According to MACE-MPA-0 (machine-learned potential), SrRb$_{3}$ [Pm$\bar{3}$m] has a shear modulus (Hill average) of 1.50 GPa, a Young's modulus (Hill average) of 3.89 GPa, an elastic constant C11 of 4.49 GPa, an elastic constant C12 of 2.63 GPa, an elastic constant C44 of 2.06 GPa and a Poisson's ratio (Hill average) of 0.300.
At the PET-OMat-S (machine-learned potential) level, V$_{2}$STe$_{2}$ [P$\bar{6}$m2] (shear strain of +5.4% between the [1$\bar{1}$00] and [11$\bar{2}$0] directions) shows an energy relative to the unstrained cell of 2.423 meV/atom and a shear stress of 0.738 GPa.
According to r2SCAN+rVV10, ordered Si$_{0.5}$Ge$_{0.3}$Sn$_{0.2}$ [R3m] (biaxially strained by +0.75% in the (0001) plane) has a theoretical band gap of 0.0 eV.
At the PBE level, CuSe$_{3}$ [P4/mmm] shows an energy of formation of 0.1 eV per atom.
According to PBEsol, PtPd2NiSi4 [Pm] has a volume of 14 Å³ per atom.
According to MACE-MPA-0 (machine-learned potential), AlGa$_{2}$As$_{3}$ [Cm] has a lowest optical phonon at the zone centre (negative if imaginary) of 56.83 cm⁻¹.
According to GFN1-xTB (tight binding), Si$_{2}$GeN$_{4}$ [P2$_{1}$/m] (+2% strain applied along the [010] axis) has a volume of 12 Å³ per atom.
According to PBEsol, CoPd [P3m1] (-0.75% uniaxial strain along [1-100]) has a net moment of 1.1 μB per atom. When unstrained CoPd (alloy, Fm-3m) is measured, the saturation moment per atom is 1.165 μB (magnetic induction).
According to PBEsol, InSc$_{6}$N$_{7}$ [R$\bar{3}$m] (P = 6 GPa) has a lattice constant a of 3.160 Å, a lattice constant c of 53.84 Å, a density of 5.164 g/cm³ and a mean distance to the nearest neighbour of 2.222 Å.
At the WC level, SnHfO$_{4}$ [Cmmm] shows a lowest optical phonon at the zone centre (negative if imaginary) of 100.2 cm⁻¹.
At the MACE-MPA-0 (machine-learned potential) level, Hf$_{2}$PbBaO$_{6}$ [P4/mmm] (biaxially strained by -3% in the (001) plane) (remark: without LO-TO splitting) shows a top optical phonon of 679 cm⁻¹.
According to HSE06@PBE, ordered Si$_{2.5}$Ge$_{0.5}$N$_{4}$ [Pm] (biaxially strained by -0.75% in the (001) plane) has a theoretical smallest direct gap of 5.673 eV.
According to PBE0@PBE, an atomically thin sheet of Bi$_{2}$SeTe$_{2}$ has a theoretical band gap of 1.9 eV.
At the HSE06@PBE level, Al$_{2}$CdO$_{4}$ [R3m] shows a theoretical band gap of 4.1 eV.
According to PW91, AlH3 [R-3c] (-2.4% biaxial strain in the (0001) plane) has a mean electron mass of 0.32 electron masses.
At the MACE-MPA-0+D3(BJ) (machine-learned potential) level, GaSc$_{5}$N$_{6}$ [P$\bar{6}$m2] shows a volume of 13 Å³ per atom.